Crystal & Symmetry & System & Method & Remark & Result & measured \\
\hline
ordered MoS$_{0.5}$Se$_{1.5}$ & - & two-dimensional crystal, uniaxial strain ε$_{xx}$ = +3%, x ∥ shortest lattice vector & GFN1-xTB (tight binding) & - & calculated bandgap energy 1.10 eV & - \\
NbTiS$_4$ & Pmn2$_1$ & - & MACE-MPA-0 (machine-learned potential) & doubtful: it relaxed to a cell whose proportions differ from the given one's by over 8% & polycrystalline shear modulus in the Voigt-Reuss-Hill approximation 33.66 GPa; aggregate Young's modulus Y (VRH) 87.31 GPa; Poisson's ratio from the Hill-averaged bulk and shear moduli 0.297; isotropic aggregate V$_P$ 5.605 km/s; speed of sound (shear waves, polycrystal) 3.012 km/s; Debye temperature derived from elastic moduli 368.4 K & - \\
GdCl3 & P63/m & +2% uniaxial strain along [0001] & LDA & - & maximum spin magnetic moment on a single atom 6.934 μ_B & - \\
cubic perovskite CaSnO3 & Pm-3m & - & PBE & doubtful & m$_h$* (harmonic average over directions) 1.023 m0 & - \\
RbMnTe$_2$ & I-4m2 & under biaxial strain of -1.5% in the (001) plane & PBEsol & - & magnetic moment 1.00 μ_B/atom & - \\
LaTaO$_4$ & P-4m2 & - & PBE & doubtful: it includes the strain energy of another functional's geometry & formation energy -2.87 eV atom⁻¹ & - \\
TiCoNi2Al2 & Amm2 & - & PBEsol & - & lattice parameter a 2.842 angstrom; unit cell dimension b 4.159 angstrom; c-axis length 12.31 angstrom; crystallographic density D$_x$ 6.348 g/cm3; mean NN distance 2.464 angstrom & - \\
MoRu2Al & Fm-3m & on the lattice of NbRu2Al & PBEsol & - & c$_{44}$ 102.7 GPa; Poisson's ratio from the Hill-averaged bulk and shear moduli 0.342; isotropic aggregate V$_P$ 5.955 km/s; speed of sound (shear waves, polycrystal) 2.922 km/s; Debye temperature derived from elastic moduli 402.1 K & - \\
PdTe2 & Pa-3 & - & rev-vdW-DF2 & - & calculated bandgap energy 0.00 eV & PdTe2 (P-3m1): band gap = 0 eV (a metal, no gap) \\
ordered Sn$_{0.5}$Ge$_{0.5}$Se$_{0.75}$Te$_{0.25}$ & P4/mmm & - & PET-OMAD-S (machine-learned potential) & - & V/N 25.2 Å3/atom & - \\
SrAl$_2$Ag & P4/mmm & - & PET-OMat-S (machine-learned potential) & - & V/N 22.3 Å3/atom & - \\
Cu$_6$SbAsSe$_8$ & Amm2 & +1.5% (001) biaxial strain, out-of-plane dimension fixed & LDA & - & average DOS within approximately ±0.4 eV of the Fermi level 0.421 states/eV per atom & - \\
HfPtP$_2$Cl$_2$ & P2/m & - & r²SCAN & - & crystallographic density D$_x$ 6.753 g/cm3; mean NN distance 2.374 angstrom; lattice parameter a 5.881 angstrom; unit cell dimension b 3.936 angstrom; c-axis length 6.116 angstrom; lattice angle β of the conventional cell 118.4 degrees & - \\
Y$_3$In$_4$N$_7$ & C2/m & constrained to the Y$_3$Sc$_4$N$_7$ lattice & PBEsol & - & CBM effective mass 0.19 m0 & - \\
ordered In$_{0.4}$Ga$_{0.6}$N & C2 & uniaxial strain ∥ [010]: -3% & PET-MAD-S 1.6+D3(BJ) (machine-learned potential) & - & V/N 12.7 Å3/atom & - \\
Fe$_2$CoNi & Pmm2 & - & PBEsol & - & lattice parameter a 3.487 angstrom; unit cell dimension b 4.951 angstrom; c-axis length 7.457 angstrom; crystallographic density D$_x$ 8.874 g/cm3; mean NN distance 2.467 angstrom; shortest Ni–neighbor distance in the first coordination shell 2.470 angstrom & - \\
RbH$_2$PO$_4$ & P2$_1$/m & - & MACE-MPA-0 (machine-learned potential) & - & total energy with respect to the P21/c structure 6.74 meV atom⁻¹ & - \\
ordered In$_{0.75}$Ga$_{0.25}$ & Cmmm & - & PET-OMat-S (machine-learned potential) & - & polycrystalline shear modulus in the Voigt-Reuss-Hill approximation 6.97 GPa; aggregate Young's modulus Y (VRH) 19.80 GPa; Poisson's ratio from the Hill-averaged bulk and shear moduli 0.420; isotropic aggregate V$_P$ 2.732 km/s; speed of sound (shear waves, polycrystal) 1.012 km/s; Debye temperature derived from elastic moduli 116.6 K & - \\
zinc-blende Si$_{0.5}$Ge$_{0.5}$ & F-43m & at p = 4 GPa & GW (G₀W₀@PBEsol) & - & calculated minimum direct energy gap 3.157 eV & - \\
SnSi$_2$ & P3m1 & under biaxial strain of -1.2% in the (0001) plane & PBE & - & lattice parameter a 4.050 angstrom; c-axis length 20.76 angstrom; crystallographic density D$_x$ 3.939 g/cm3; mean NN distance 2.467 angstrom; shortest Si–neighbor distance in the first coordination shell 2.374 angstrom; maximum distance from Si to its first-shell neighbors 2.630 angstrom & - \\
NaLaPt$_{10}$ & P6/mmm & - & optB88-vdW & doubtful: it includes the strain energy of another functional's geometry & formation energy -0.44 eV atom⁻¹ & - \\
ordered CsCl$_{0.5}$Br$_{0.5}$ & P4/mmm & under biaxial strain of -3% in the (001) plane & HSE06 & - & calculated minimum direct energy gap 6.345 eV & - \\
ScAlO$_3$ & R3c & - & PBEsol & - & m$_h$* (harmonic average over directions) 1.061 m0 & - \\
WS$_2$ & - & two-dimensional crystal, in-plane ε$_{xx}$ = ε$_{yy}$ = +2% & PBEsol & - & ionization potential (IP) 5.70 eV & - \\
BiRuO$_3$ & R3m & - & MACE-MPA-0 (machine-learned potential) & without LO-TO splitting & maximum zone-center phonon frequency (no LO-TO splitting) 553 1/cm & - \\
ordered In$_{0.5}$Ga$_{0.5}$P$_{0.5}$Sb$_{0.5}$ & P3m1 & under biaxial strain of +1.2% in the (0001) plane & PBEsol & - & lattice parameter a 4.276 angstrom; c-axis length 6.923 angstrom; crystallographic density D$_x$ 5.110 g/cm3; mean NN distance 2.494 angstrom; shortest Sb–neighbor distance in the first coordination shell 2.636 angstrom; maximum distance from Sb to its first-shell neighbors 2.825 angstrom & - \\
ordered In$_{1.5}$Ga$_{0.5}$O$_3$ & R3 & under biaxial strain of -1.6% in the (0001) plane & PBEsol & doubtful & m$_h$* (harmonic average over directions) 1.498 m0 & - \\
zinc-blende ZnS & - & - & PBEsol & - & V/N 19.2 Å3/atom & volume = 20.51 Å³/atom (diffraction) \\
Fe$_4$N & Pm-3m & - & PBEsol & doubtful & lattice parameter a 3.700 angstrom; mean NN distance 2.003 angstrom; shortest Fe–neighbor distance in the first coordination shell 1.850 angstrom; maximum distance from Fe to its first-shell neighbors 2.616 angstrom & a = 3.797 Å (γ' (cubic)) \\
2H-Au & - & under biaxial strain of -1.6% in the (11-20) plane & PET-OMat-S (machine-learned potential) & - & V/N 17.9 Å3/atom & unstrained Au (P63/mmc): volume = 17.77 Å³/atom (diffraction) \\
ordered In$_{0.5}$Ga$_{0.5}$Bi & R3m & - & LDA & - & average DOS within approximately ±0.2 eV of the Fermi level 0.112 states/eV per atom & - \\
ordered W$_{0.5}$Mo$_{0.5}$STe & P-6m2 & +1.5% [11-20]/[0001] shear strain & r2SCAN+rVV10 & without LO-TO splitting & maximum zone-center phonon frequency (no LO-TO splitting) 413 1/cm & - \\